Simulation summary

| Crystal | Symmetry | Case | Theory | Remark | Result | measured |
|---|---|---|---|---|---|---|
| LiCo₂Ga₃O₈ | Pmna | - | r2SCAN meta-GGA | - | magnetic moment 0.00 μB per atom | - |
| HfSnGeSiO8 | P2 | - | optB88-vdW | - | theoretical band gap 2.39 eV | - |
| In2AlAs3 | Pm | +2.4% uniaxial strain along [100] | HSE06@PBE | - | theoretical band gap 0.81 eV | - |
| Cs₃YBr₆ | Fm3̄m | at 6 gigapascals | PBE0 | - | theoretical band gap 6.26 eV | - |
| GeZnSSe | Amm2 | - | DFT-LDA | without LO-TO splitting | highest zone-center phonon 205 cm⁻¹ | - |
| Fe₂Co₃Ni₃ | P4̄m2 | biaxially strained by -2% in the (001) plane | MEAM (force field) | - | volume 11.1 Å³ per atom | - |
| Mn₂FeCo₉ | P4/mmm | - | GGA-PBE | - | theoretical band gap 0.00 eV | - |
| rock-salt zirconium nitride | - | under uniaxial strain of -0.8% in the [110] direction | GGA-PBEsol | - | lowest optical phonon at the zone centre (negative if imaginary) 498.3 cm⁻¹ | - |
| Ta₃Hf₂MnSb₂ | Pm | - | GGA-PBEsol | - | density of states within about 0.2 eV of the Fermi level 0.721 states/eV per atom; spin polarisation near the Fermi level -15.64 %; largest spin moment on one atom 1.937 μB | - |
| Hf₃TeSSe₄ | Cm | - | r2SCAN meta-GGA | doubtful | electron effective mass 0.45 electron masses | - |
| ordered PbZr₀.₅Ti₀.₅O₃ | P4/mmm | - | GGA-PBE | without LO-TO splitting | highest zone-center phonon 763 cm⁻¹ | - |
| ordered CdS₀.₂₅Se₀.₂₅Te₀.₅ | P3m1 | biaxially strained by -0.75% in the (0001) plane | WC | - | energy relative to the unstrained cell 1.276 meV/atom; mean in-plane stress, positive in tension -0.562 GPa | - |
| ZnCr2O4 | I41/amd | - | GGA-PBEsol | - | density 5.469 g/cm³; mean distance to the nearest neighbour 1.961 Å; lattice constant a 5.895 Å; lattice constant c 8.156 Å; mean distance from the Cr site to its 6 nearest neighbours 1.981 Å | a = 5.888, c = 8.309 Å (5.4 K, synchrotron X-ray powder diffraction); ZnCr2O4 (spinel, Fd-3m): density = 5.41 g/cm³ (X-ray density) |
| ordered In₀.₆Ga₀.₄P₀.₈As₀.₂ | R3m | under uniaxial strain of -0.75% in the [0001] direction | GGA-PBE | - | volume 24.7 Å³ per atom | - |
| ordered Ta₀.₅Nb₀.₅N | P6̄ | - | PET-MAD-S 1.6 (machine-learned potential) | - | volume 11.4 Å³ per atom | - |
| HgMnTe2 | Cm | on the lattice of CdMnTe2 | WC | - | theoretical band gap 0.37 eV | - |
| Ga₃Al₃P₄As₂ | Pmm2 | - | GGA-PBE | - | lattice constant a 3.951 Å; lattice constant b 3.951 Å; lattice constant c 16.72 Å; density 3.588 g/cm³; mean distance to the nearest neighbour 2.405 Å; shortest distance from Ga to its first shell of neighbours 2.401 Å | - |
| V₃B₄ | Immm | biaxially strained by -1% in the (010) plane | r2SCAN meta-GGA | - | lattice constant a 2.940 Å; lattice constant b 3.046 Å; lattice constant c 13.03 Å; density 5.580 g/cm³; mean distance to the nearest neighbour 1.940 Å; shortest distance from B to its first shell of neighbours 1.710 Å | V3B4 (Immm): a = 2.982, b = 3.06, c = 13.225 Å (295 K, diffraction, on the paper's own axes); unstrained V3B4 (D7b, orthorhombic, Immm): density = 5.44 g/cm³ (calculated from the unit cell) |
| AgNiAsCl | R3m | biaxially strained by +1.5% in the (0001) plane | vdW-DF-cx | - | theoretical band gap 0.00 eV | - |
| vacancy-ordered double perovskite cesium chloroplatinate | - | under uniaxial strain of -0.5% in the [111] direction | GGA-PBEsol | - | electron effective mass 0.82 electron masses | - |
| L12 Pt₃Cd | - | - | LAK | - | volume 17.1 Å³ per atom | - |
| Sc₆InN₇ | R3̄m | biaxially strained by +4.5% in the (0001) plane | GGA-PBEsol | - | volume 12.2 Å³ per atom | - |
| GaB₃P₄ | P4̄3m | - | PBE+D3(BJ) | - | bulk modulus 139 GPa | - |
| Hf₂SnSe₆ | P3̄m1 | - | vdW-DF | - | volume 28.8 Å³ per atom | - |
| HfSnO₄ | P2₁/c | - | HSE06@PBE | - | theoretical band gap 4.04 eV | - |
| CuAu-ordered InGaP2 | P-4m2 | - | GGA-PBE | - | lowest optical phonon at the zone centre (negative if imaginary) 80.79 cm⁻¹ | - |
| magnesium oxide | P6₃/mmc | - | PBE0@PBE | - | theoretical smallest direct gap 5.101 eV | MgO (Fm-3m): band gap = 7.8 eV (direct) |
| vanadium nitride | P6₃mc | with the lattice vectors of AlN | r2SCAN meta-GGA | without LO-TO splitting | highest zone-center phonon 668 cm⁻¹ | - |
| TaNbO₅ | P1 | - | GGA-PBEsol | - | hole mass (harmonic mean over directions) 2.034 m_e | - |
| Ga2PAs | P-4m2 | on the lattice of In2PAs | GFN1-xTB (tight binding) | - | elastic constant C44 27.50 GPa; Poisson's ratio (Hill average) 0.151; longitudinal speed of sound in a polycrystal 4.053 km/s; transverse speed of sound in a polycrystal 2.599 km/s; elastic Debye temperature 282.4 K | - |
| ordered Ta₀.₇₅Nb₀.₂₅N | Cm | - | GGA-PBEsol | - | theoretical band gap 0.00 eV | - |
| MnPt₅Ni₆ | P4/mmm | biaxially strained by +2% in the (001) plane | DFT-LDA | - | magnetic moment 0.69 μB per atom | - |